First-principles data

At the DFT (r2SCAN) level, HfMnSb2 in P-3m1 shows a volume of 23.4 Å³ per atom. According to DFT (r2SCAN), ScCoSi3 in Cmmm has a volume of 15.1 Å³ per atom. At the DFT (r2SCAN) level, ordered ZnSiAs1.5P0.5 in C2 shows a volume of 20.8 Å³ per atom. According to DFT (r2SCAN), Sr3Ga2O6 in Pa-3 (spin-unpolarized) has a volume of 15.9 Å³ per atom. At the r2SCAN+rVV10 level, CLYC (CLYC) shows a volume of 28.0 Å³ per atom. When Cs2LiYCl6 (Fm-3m) is measured, the volume is 28.82 Å³/atom (diffraction). According to r2SCAN+rVV10, MgCr2Se4 in Fd-3m has a volume of 21.7 Å³ per atom. According to DFT (r2SCAN), Sr4CoSbO8 in Cmmm has a volume of 14.1 Å³ per atom. At the DFT (r2SCAN) level, K2Na(O2)2 in Ibam shows a volume of 15.0 Å³ per atom. According to DFT (r2SCAN), Ba2RhGe in P21/m has a volume of 31.5 Å³ per atom. According to r2SCAN+rVV10, ordered PbSe0.25S0.75 in R-3m has a volume of 27.0 Å³ per atom. According to optB86b-vdW, GaOF in Pnma has a volume of 11.6 Å³ per atom. At the DFT (r2SCAN) level, La5Rh15B4 in P4/mmm shows a volume of 15.8 Å³ per atom. At the DFT (r2SCAN) level, TlBa2CuHgO5 in I4mm shows a volume of 17.6 Å³ per atom. According to r2SCAN+U, vanadium sesquioxide in Ibca has a volume of 10.4 Å³ per atom. As measured, V2O3 (R-3c) has a volume of 9.86 Å³/atom (diffraction). According to hybrid DFT (HSE06), Ga4SnSb2Te in I-42m has a volume of 29.5 Å³ per atom. At the r2SCAN+rVV10 level, AgHg2AlTe4 in I-42m shows a volume of 32.4 Å³ per atom.